PBE predicts that Sc<sub>2</sub>BeSi<sub>2</sub> (space group P4/mbm) has a bulk modulus B of 101 GPa.
r2SCAN+rVV10 predicts that KTlPb<sub>2</sub>S<sub>3</sub> (space group Pm) has a magnetic moment of 0.00 μB/atom.
PBE gives GdHfN2 (space group Fd-3m) a calculated density of 11.35 g/cm3, an energy relative to competing phases of 5 meV atom⁻¹, a cohesive energy of 6.85 eV atom⁻¹ and a DOS(E<sub>F</sub>) of 0.26 per eV per atom.
r2SCAN+rVV10 predicts that alpha-vanadium pentoxide (space group Pmmn) has an avg. E<sub>bind</sub> of interstitial Li of 3.16 eV atom⁻¹, a ΔV/V<sub>0</sub> on Li insertion of 9.9 %, an average Li intercalation voltage of 3.16 V, an energy above competing phases after full Li insertion of 42 meV atom⁻¹ and a number of Li atoms inserted per formula unit of 1.
r2SCAN gives LiNi<sub>2</sub>B (space group R-3m) a shear modulus μ of 69 GPa and a tensile modulus of 176 GPa.
r2SCAN gives Na<sub>3</sub>Cr<sub>4</sub>O<sub>12</sub> (space group R3) an atomic volume of 15.2 Å3/atom.
r2SCAN predicts that Ba2CuPdO4 (space group C2/m) has a largest local moment of 0.55 μB, a magnetization of 0.00 T and a min(E<sub>non</sub>-FM) − E<sub>FM</sub> of -44.8 meV per magnetic atom.
r2SCAN+U gives Tl<sub>2</sub>MnF<sub>6</sub> (space group F-43m) a calculated density of 6.17 g/cm3 and an energy relative to competing phases of 77 meV atom⁻¹.
r2SCAN+rVV10 gives Ba<sub>3</sub>In<sub>2</sub>O<sub>4</sub>S<sub>2</sub> (space group Amm2) a theoretical band gap E<sub>g</sub> of 2.89 eV.
r2SCAN predicts that ThTaN3 (space group R-3c) has a magnetic moment of 0.00 μB/atom.
HSEsol predicts that CsBi<sub>2</sub>Br<sub>7</sub> (space group Pnma) has a theoretical band gap E<sub>g</sub> of 3.22 eV.
r2SCAN gives normal spinel magnesium indium sulfide a formation energy from the elements of -1.05 eV atom⁻¹.
r2SCAN predicts that alpha-molybdenum ditelluride has a formation energy from the elements of -0.30 eV atom⁻¹. Experimentally, MoTe2 (P21/m) has a formation enthalpy of -84 kJ/mol (powder, 298.15 K, quoted from O'Hare and Hope).
r2SCAN gives MgCoSb (space group F-43m) a largest local moment of 0.95 μB, a magnetization of 0.00 T, an abs(P(E<sub>F</sub>)) of 0.0 % and a min(E<sub>non</sub>-FM) − E<sub>FM</sub> of -19 meV per magnetic atom.
r2SCAN predicts that YNi3Si2 (space group P6/mmm) has a formation energy from the elements of -0.72 eV atom⁻¹.
r2SCAN+U gives Mn<sub>2</sub>Fe<sub>3</sub>F<sub>15</sub> (space group C2) a min(E<sub>non</sub>-FM) − E<sub>FM</sub> of -79 meV per magnetic atom.
r2SCAN predicts that CaFeO3 (space group Pnma) (remark: the magnetic order is undecided) has a largest local moment of 3.44 μB, a magnetization of 0.00 T, an abs(P(E<sub>F</sub>)) of 0.0 % and a min(E<sub>non</sub>-FM) − E<sub>FM</sub> of -2 meV per magnetic atom. In the lab, it shows an ordered moment of 3.5 μB (for Fe, the larger of two Fe moments, in a spiral model, at 15 K, by neutron diffraction, on a powder).
r2SCAN predicts that BaRuO<sub>4</sub> (space group P2<sub>1</sub>) has a theoretical E<sub>g</sub> (direct) of 1.18 eV.
r2SCAN gives Mn2FeGaC (space group C2/m) a largest local moment of 2.95 μB, a magnetization of 0.00 T, an abs(P(E<sub>F</sub>)) of 0.0 % and a min(E<sub>non</sub>-FM) − E<sub>FM</sub> of -48 meV per magnetic atom.
r2SCAN+rVV10 gives TeS<sub>5</sub> (space group C2) a calculated density of 3.08 g/cm3 and a cohesive energy of 2.93 eV atom⁻¹.
r2SCAN+U gives Cs<sub>2</sub>VBr<sub>4</sub> (space group Imma) a calculated density of 4.00 g/cm3.
r2SCAN predicts that Cs<sub>3</sub>SnF<sub>5</sub> (space group Pm) has an energy relative to competing phases of 23 meV atom⁻¹.
r2SCAN gives Eu<sub>4</sub>NiPt<sub>3</sub> (space group Pmm2) a magnetic moment of 3.44 μB/atom.
derived from G₀W₀@HSE06 gives BaH<sub>2</sub> (barium hydride) (space group Pnma) a G₀W₀ quasiparticle gap opening relative to HSE06 of 1.26 eV.
r2SCAN+rVV10 gives Cs<sub>2</sub>AuTaS<sub>4</sub> (space group C2) a calculated density of 5.17 g/cm3 and a cohesive energy of 4.45 eV atom⁻¹.
rev-vdW-DF2 predicts that PtGeI4Br2 (space group P1) has a theoretical E<sub>g</sub> (direct) of 0.76 eV.
r2SCAN with independent particles and HSE06's gap, at 589 nm predicts that RbLaO2 (space group R-3m) (gap: HSE06, wavelength: 589, thickness: 500) has an index of refraction at λ = 589 nm (if hν is below the direct bandgap) of 1.88 and an optical birefringence at λ = 589 nm (provided ħω is below the direct bandgap) of 0.088.
HSEsol gives MgCdPN<sub>3</sub> (space group Cc) an energy relative to competing phases of 41 meV atom⁻¹.
r2SCAN gives KNaBe<sub>2</sub>N<sub>2</sub> (space group Aea2) a magnetic moment of 0.00 μB/atom.
G0W0 with the Wannier-Mott model (from r2SCAN) gives Li<sub>3</sub>AlP<sub>2</sub> (space group Ibam) a lowest direct exciton energy (G0W0+BSE) of 2.83 eV.
HSE06 gives Cs2LiLuF6 (space group Fm-3m) a theoretical E<sub>g</sub> (direct) of 9.38 eV.
r2SCAN+rVV10 gives KAg4Br5 (space group C2221) an atomic volume of 25.5 Å3/atom.